DFT results

When KInSn (space group Pnma) is calculated with DFT-r2SCAN, the V/N is 31.4 Å³/atom.
When Gd2Al3Si (space group R-3m) is calculated with DFT-r2SCAN, the V/N is 19.6 Å³/atom.
When LiFeSi2O6 (space group P-4) is calculated with r2SCAN+U, the V/N is 22.4 Å³/atom. Experiment gives LiFeSi2O6 (C2/c) a volume of 10.42 Å³/atom (298 K, diffraction).
We ran DFT-r2SCAN on V2As (space group Pmmn) and found that its V/N is 14.4 Å³/atom.
We ran DFT-r2SCAN on Mg5Ni3Zn2 (space group Cmcm) and found that its V/N is 16.2 Å³/atom.
When In(OH)2F·H2O (space group P21) is calculated with r2SCAN+rVV10, the V/N is 8.4 Å³/atom.
When La2NTeF (space group Cmme) is calculated with r2SCANh, the V/N is 23.3 Å³/atom.
When CsTi2F9 (space group P4/mmm) is calculated with DFT-r2SCAN, the V/N is 20.8 Å³/atom.
When Rb5I4Br (space group Amm2) is calculated with DFT-r2SCAN, the V/N is 52.6 Å³/atom.
When Ru2SiTe4 (space group Fd-3m) is calculated with DFT-r2SCAN, the V/N is 25.3 Å³/atom.
When LiDyO2 (space group P21/c) is calculated with DFT-HSE06, the V/N is 12.9 Å³/atom. When LiDyO2 (P21/c) is measured, the volume is 13.18 Å³/atom (diffraction).
We ran DFT-r2SCAN on KAgAu2S2 (space group P-3m1) and found that its V/N is 27.0 Å³/atom.
When ZrIBr (space group Pnma) is calculated with r2SCAN+rVV10, the V/N is 28.9 Å³/atom.
We ran DFT-PBE on LuB3O6 (space group Cc) and found that its V/N is 9.1 Å³/atom.
We ran DFT-r2SCAN on KWF7 (space group Fmm2) and found that its V/N is 19.9 Å³/atom.
We ran DFT-r2SCAN on Ba3Nb4O13 (space group I4/mmm) and found that its V/N is 14.1 Å³/atom.
We ran DFT-r2SCAN on Sr2ScPaO6 (space group P21/c) and found that its V/N is 14.6 Å³/atom.
When Sc2CI2 (space group R-3m) is calculated with r2SCAN+rVV10, the V/N is 23.1 Å³/atom.
We ran r2SCAN+rVV10 on Rh4Pd2Hg7Pb5 (space group Cm) and found that its V/N is 21.1 Å³/atom.
We ran DFT-r2SCAN on Be7C2N2 (space group Fd-3m) and found that its V/N is 6.7 Å³/atom.
When LiBH2S (space group Cmme) is calculated with DFT-r2SCAN, the V/N is 18.5 Å³/atom.
When Mo7MnC4 (space group P1) is calculated with DFT-r2SCAN, the V/N is 12.3 Å³/atom.
We ran DFT-r2SCAN on BaAuAs (space group I41md) and found that its V/N is 27.4 Å³/atom.
We ran DFT-HSE06 on KCu2TaSe4 (space group Ama2) and found that its V/N is 27.2 Å³/atom. Measurements on it find a volume of 25.52 Å³/atom (diffraction).